Calculations on hexagonal NiSbY (P6₃/mmc, No. 194) with HSE06 yield a calculated band gap of 0.0 eV.
Calculations on orthorhombic ordered Sr₀.₅Ca₀.₅PdO₃ (Amm2, No. 38) with DD-PBE0 yield a calculated band gap of 1.9 eV.
With HSE06, we obtain for rhombohedral As₂In₄NSb (R3m, No. 160) a calculated band gap of 0.0 eV.
Calculations on tetragonal AgBa₂Sr (P4/mmm, No. 123) with HSE12s yield a calculated band gap of 0.0 eV.
With PBEsol, we obtain for orthorhombic Cd₃SSe₂ (Immm, No. 71) a calculated band gap of 0.0 eV.
With HSE06, we obtain for tetragonal ordered Zr₃ZnAl₀.₅In₁.₅ (I4mm, No. 107) a calculated band gap of 0.0 eV.
Calculations on orthorhombic N₂ScY (Pmmn, No. 59) (+0.75% biaxial strain in the (001) plane) with r2SCAN yield a calculated band gap of 0.4 eV.
Calculations on trigonal ordered Al₀.₂₅Ga₀.₇₅P (P3m1, No. 156) (+3.6% shear strain between [0001] and [1-100]) with EV93 yield a calculated band gap of 1.8 eV.
With HSE12s, we obtain for CuCN2 (Cmcm) (on the lattice of NiCN2) (remark: doubtful: a missing or small moment may come from starting with too little spin, or none) a calculated band gap of 0.0 eV.
With rMS-RPBEl, we obtain for η-AuSn₄ (Ccce, No. 68) (+1.6% uniaxial strain along [001]) a calculated band gap of 0.0 eV.
In experiments on AgAlO2 (R-3m), the band gap is 3.2 eV (3-layer polytype, powder, diffuse reflectance). Calculations on alpha-silver aluminium oxide with SG4 yield a calculated band gap of 1.5 eV.
When unstrained GaTe (C2/m) is measured, the band gap is 1.8 eV (0 K). Calculations on m-gallium monotelluride (+3% uniaxial strain along [010]) with rVV10 yield a calculated band gap of 0.2 eV.